Formula  Space group  Case  Method  Remark  Result  expt.
1T-zirconium ditelluride  P$\bar{3}$m1  under +2.4% shear between [11$\bar{2}$0] and [1$\bar{1}$00]  rev-vdW-DF2  -  DOS within ~0.2 eV of E$_F$ 0.338 states/eV per atom; mean Fermi velocity ⟨v$_F$⟩ 4.800 10⁵ m/s; E$_{strain}$ 1.477 meV per atom; shear stress τ 0.687 GPa  -
Fe2AlB2  Cmmm  +3.6% uniaxial strain along [100], other dimensions held  MS-PBEl  -  net magnetic moment μ 0.58 μB/atom  Fe2AlB2 (Cmmm): net moment = 0.48 μB/atom (at 2 K, by magnetometry, on a single crystal)
Pb$_2$CdSSe$_2$  I4mm  -  DFT (LDA)  doubtful: it includes the strain energy of another functional's geometry  formation enthalpy -0.56 eV/atom  -
V$_5$WFe$_4$ intermetallic  P4/mmm  -  PET-OMat-S (machine-learned potential)  -  lowest optical phonon frequency at Γ (imaginary shown as negative) 64.13 cm⁻¹  -
MgTaNi$_2$ intermetallic  P4/mmm  -  SevenNet-l3i5 (machine-learned potential)  -  isotropic shear modulus μ (Hill approximation) 34.58 GPa; modulus of elasticity (Hill average) 93.19 GPa; second-order elastic constant C$_{11}$ 133.1 GPa; second-order elastic constant C$_{12}$ 108.4 GPa; second-order elastic constant C$_{13}$ 66.84 GPa; second-order elastic constant C$_{33}$ 166.0 GPa  -
Fe$_{10}$CoNi intermetallic  P$\bar{1}$  -  HISS  -  net magnetic moment μ 2.61 μB/atom  -
Na$_2$MnSnSe$_4$ (sodium manganese tin selenide)  I$\bar{4}$  [001] axis strained by +2.4%, remaining dimensions unchanged  hybrid DFT (HSE06)  -  largest local spin magnetic moment μ$_{spin}$ 4.419 μ_B  -
arsenic trisulfide (As$_2$S$_3$)  P$\bar{1}$  uniaxial strain ∥ [010]: +1.5%  r2SCAN+D3(BJ)  -  average volume per atom 24.8 Å3/atom  unstrained As2S3 (P-1): volume = 24.42 Å³/atom (diffraction)
Hg$_3$Zn$_5$S$_7$Se  P3m1  -  DFT-PBEsol  doubtful: the gap is so narrow that the bands may be inverted  hole effective mass (harmonic mean over directions) 0.196 m_e  -
CaSiF6 (calcium fluosilicate)  R-3  -  DFT (r2SCAN)  -  formation enthalpy -3.77 eV/atom  CaSiF6 (tetragonal): formation enthalpy = -2824 kJ/mol, or -3.659 eV/atom (298.15 K)
YScIn2N4  I-4m2  -  mBJ  doubtful  hole effective mass (harmonic mean over directions) 1.465 m_e  -
AgCd$_6$Sn intermetallic  P4/mmm  -  PET-MAD-S 1.6 (machine-learned potential)  -  average volume per atom 21.4 Å3/atom  -
RbBeP (rubidium beryllium phosphide)  P6$_3$/mmc  -  DD-RSH-CAM  -  theoretical minimum direct band gap 1.874 eV  -
copper(I) bromide (CuBr)  P6$_3$mc  under 3 GPa pressure  DFT-PBEsol  -  theoretical minimum direct band gap 0.569 eV  CuBr (F-43m) at ambient pressure: band gap = 3.0 eV
SrMg$_2$Cd$_2$ intermetallic  I4/mmm  -  DFT-PBEsol  -  DOS within ~0.2 eV of E$_F$ 0.576 states/eV per atom; second-order elastic constant C$_{11}$ 28.31 GPa; second-order elastic constant C$_{12}$ 43.16 GPa; second-order elastic constant C$_{13}$ 33.86 GPa; second-order elastic constant C$_{33}$ 55.71 GPa; second-order elastic constant C$_{44}$ 20.46 GPa  -
C$_{28}$H$_{16}$N$_2$  C2/c  under 6 GPa pressure  HSE06+D3(BJ)  -  average volume per atom 8.0 Å3/atom  C28H16N2 (C2/c) at ambient pressure: volume = 10.38 Å³/atom (190 K, diffraction)
SbInO$_3$  Pnma  under +2.4% shear between [010] and [001]  GW (G0W0@r2SCAN)  -  theoretical minimum direct band gap 3.055 eV  -
C$_4$H$_{12}$Pb  Pnma  -  rVV10  -  average volume per atom 9.9 Å3/atom  -
CdMgSeTe  Pmn21  -  PET-OMat-S (machine-learned potential)  -  lowest optical phonon frequency at Γ (imaginary shown as negative) 34.57 cm⁻¹  -
Ta$_5$W$_2$ intermetallic  C2/m  -  DFT (r2SCAN)  -  density 17.39 g/cm3; mean NN distance 2.762 Å; length of lattice vector a 10.33 Å; b lattice parameter 3.256 Å; unit cell dimension c 7.313 Å; β (conventional cell) 98.80 °  -
Fe$_4$Pt$_4$Ni intermetallic  I4/mmm  under 4 GPa pressure  hybrid DFT (HSE06)  -  DOS within ~0.2 eV of E$_F$ 0.422 states/eV per atom; spin polarization near the Fermi level -46.86 %; largest local spin magnetic moment μ$_{spin}$ 3.451 μ_B  -
LuSc3Ru6Ni2  R3m  -  SOGGA11  -  average volume per atom 16.2 Å3/atom  -
Ca$_3$Ga$_3$Si$_2$SbO$_{14}$  P321  -  revTPSS  doubtful: it includes the strain energy of another functional's geometry  formation enthalpy -2.49 eV/atom  -
MgTiRh4Zn2  P4/mmm  -  hybrid DFT (HSE06)  -  theoretical band gap 0.00 eV  -